Within PW91, Al$_{2}$GaInSc$_{2}$N$_{6}$ (P1) (remark: doubtful) is found to have an electron band mass of 0.72 m_0.

PdCo5 (P-6m2) was studied in DFT-PBE, where its E$_{form}$ equals 0.06 eV/atom.

Within SCAN, rhenium telluride (ReTe$_{2}$) (P6$_{3}$/mmc) (remark: doubtful: it includes the strain energy of another functional's geometry) is found to have an E$_{form}$ of 0.20 eV/atom.

Within DFT (LDA), indium aluminum gallium oxide (In$_{2}$AlGaO$_{6}$) (Cm) ((001)-plane biaxial strain: -1.6%) is found to have a calculated min. direct gap of 1.796 eV.

Within DFT-r2SCAN, VWS4 (P-6m2, No. 187) is found to have a net spin moment of 0.16 Bohr magnetons per atom.

Within DFT (LDA), intermetallic TiCu$_{2}$Al (P4/mmm) is found to have an E$_{form}$ of -0.19 eV/atom.

Within DFT-PBEsol, Sr2HfTaO6 (I4/m) is found to have an E$_{form}$ of -3.20 eV/atom.

Mn2PI (P3m1) was studied in DFT-PBEsol (remark: not the ground state), where its net spin moment equals 1.91 Bohr magnetons per atom.

Within DFT-PBEsol, LaFeNi4 (P-6m2) (+1.5% biaxial strain in the (0001) plane) is found to have a net spin moment of 0.65 Bohr magnetons per atom.

Within DFT-r2SCAN, rock-salt SrS (Fm-3m) (at 1.5 GPa) is found to have an average volume per atom of 26.9 Å3/atom. In experiments on SrS (Fm-3m) at ambient pressure, the volume is 27.27 Å³/atom (diffraction).

Within PET-MAD-S 1.6 (machine-learned potential), TaNb3Sb4 (Pmm2) is found to have a compression modulus of 116 GPa.

intermetallic Au$_{3}$Bi (Pmmn) was studied in PET-MAD-S 1.6 (machine-learned potential) (remark: doubtful: it relaxed to a cell whose proportions differ from the given one's by over 8%), where its average volume per atom equals 21.1 Å3/atom.

GeSiN2O (Cm) (-1.5% uniaxial strain along [100]) was studied in DFT (LDA), where its electron band mass equals 0.60 m_0.

aluminum tantalum oxide (AlTaO$_{4}$) (Cmc2$_{1}$) (strained +6.75% in shear between [001] and [010]) was studied in DFT-PBEsol, where its electron band mass equals 2.09 m_0.

potassium lanthanum ruthenium oxide (KLaRu$_{2}$O$_{6}$) (I$\bar{4}$2m) was studied in DFT (LDA), where its net spin moment equals 0.26 Bohr magnetons per atom.

ZrTiO4 (I-4m2) was studied in PET-MAD-S 1.6 (machine-learned potential), where its average volume per atom equals 12.9 Å3/atom.

Within LAK, SbSeS (C2/m) (at 0.5 GPa) is found to have a calculated min. direct gap of 1.308 eV.

zinc blende GaAs was studied in PBE+D3(BJ), where its average volume per atom equals 22.9 Å3/atom. Experimentally, it has a volume of 22.59 Å³/atom (diffraction).

indium gallium oxide (InGaO$_{3}$) (Cm) (uniaxially strained by -3.6% along [010]) was studied in DFT-PBE, where its average lateral strain equals 0.894 %.

Within DFT-PBEsol, potassium cobalt selenide (KCoSe$_{2}$) (C2/c) (remark: not the ground state; doubtful) is found to have an average DOS within approximately ±0.2 eV of the Fermi level of 0.852 states/eV per atom and a degree of spin polarisation around E$_{F}$ of -7.27 %.

gallium aluminum arsenide (Ga$_{2}$AlAs$_{3}$) (Imm2) (ε$_{biax}$ = +1.6% in the (001) plane, all other strains zero) was studied in DFT-PBEsol, where its calculated min. direct gap equals 0.581 eV.

strontium hafnium titanium oxide (Sr$_{2}$HfTiO$_{6}$) (Amm2) was studied in PBEsol+U (remark: doubtful), where its harmonic average of the effective mass of holes over crystal directions equals 1.278 m_0.

SnGeSeTe (P4mm) was studied in PET-OMat-S (machine-learned potential), where its average volume per atom equals 29.2 Å3/atom.

Within GW (G0W0@PBEsol), AlGa$_{4}$As$_{4}$Sb (Imm2) (uniaxially strained by -2.4% along [001]) is found to have a calculated band gap of 0.82 eV.